Simulation summary

magnesium silicon nitride (MgSiN2) (space group P3m1), (11-20)-oriented surface, film thickness 9.3 Å by HSE06@PBE => ionization energy 5.59 eV
CdI2-type H2ZnO2, 2D sheet, number of layers: 4 by PBEsol+D3(BJ)+U => EA 1.28 eV
Cd2Sn2As3P (space group C2) by PET-OMAD-S (machine-learned potential) => ΔEf -0.09 eV atom⁻¹
In8O11N (space group P1), middle pair by r2SCANh+D4 (remark: doubtful: the cells may differ in a second way, such as a distortion that only some of them made, so their differences needn't come from the stated change) => calculated largest energy gap near the Fermi level 1.655 eV, calculated HOMO-LUMO energy gap ΔEHL 1.655 eV
CaF2 (space group Fm-3m), (311) surface, 9.7 Å film by HSE06@PBE => calculated minimum vertical band gap 7.978 eV; vs measured: bulk CaF2 (Fm-3m): smallest direct gap 12.1 eV (far-UV reflectance)
CdPbTe2 (space group R-3m), Bi substituting for Te, 1-in-14 replacement by PBEsol => substitution energy E_sub 1.09 eV
CdSnAsP (space group Cc) by PBEsol => ΘD (elastic) 250.1 K
AlB2-type niobium diboride (space group P6/mmm), neutral N interstitial, Nb-rich limit, 24-atom supercell by PBEsol => E_form 4.37 eV
CuSr2O2Br2 (space group I4/mmm), neutral vacancy on the Br sublattice, relative to the pure elements, supercell of 35 atoms by PET-OMAD-S (machine-learned potential) (remark: doubtful: it includes the strain energy of another functional's geometry) => E_form 2.13 eV
lithium calcium silicate (Li2CaSiO4) (space group I-42m), neutral vacancy on the Ca sublattice, relative to the pure elements, supercell of 32 atoms by SevenNet-l3i5+D3(BJ) (machine-learned potential) => E_form 9.36 eV
W5Ta(100) (space group P2/m), film thickness 8.2 Å by LDA => surface energy 4.13 J/m^2
SnNiCuAg (space group F-43m) by PBEsol (remark: doubtful: it includes the strain energy of another functional's geometry) => ΔEf -0.02 eV atom⁻¹
Ga3K2 (space group I4/mmm) by vdW-DF-cx => calculated band-gap energy 0.28 eV
NbTi3Si4 (space group Pmmm), neutral Si vacancy (site 1 of 2), under +1% of biaxial strain in the (001) plane (on the ordered crystal's own axes), 32-atom cell, from the pure elements by PET-MAD-S 1.6 (machine-learned potential) => E_form 1.40 eV
Al4CuPt3 (space group R3), Cd substituting for Al (next to 2 Cu and 5 Pt), dopant: Cd, 12.5% by revPBE => N(E) within ~0.4 eV of EF 0.163 states/eV per atom
WTaC (space group P3m1), neutral vacancy on the C sublattice, supercell of 27 atoms by PBE => average outward breathing displacement of the defect's nearest neighbours 0.023 Å, maximum host-atom displacement 0.044 Å
ZrHfN2 (space group Pmmn) by PET-OMAD-S (machine-learned potential) => lowest Γ-point phonon frequency excluding acoustic modes (imaginary reported as negative) 133.2 cm^-1
Zr4Se5S3 (space group P1) by PBE (remark: doubtful: it includes the strain energy of another functional's geometry) => ZrS2–ZrSe2 mixing energy (P21/c endmembers as reference) 16.10 meV atom⁻¹
TiLi8O6 (space group P6_3cm) by HSE06 => calculated largest energy gap near the Fermi level 5.883 eV, calculated HOMO-LUMO energy gap ΔEHL 5.883 eV
TlCsClI(110) (space group P4mm), film thickness 3.4 Å by PBEsol => EA 2.03 eV
diamond cubic Si (space group Fd-3m), (111) surface, 9.4 Å film, hydrogen-capped by HSE06@PBE => ionization energy 5.16 eV
half-Heusler RuTaSb, neutral Ta self-interstitial, relative to the pure elements, supercell of 24 atoms by PET-OMat-S (machine-learned potential) => E_form 1.53 eV
GaInPSb (space group P3m1) by PBEsol => cell volume per atom 26.9 Å^3/atom
Mo2W (space group Fmmm) by PBEsol => cell volume per atom 15.5 Å^3/atom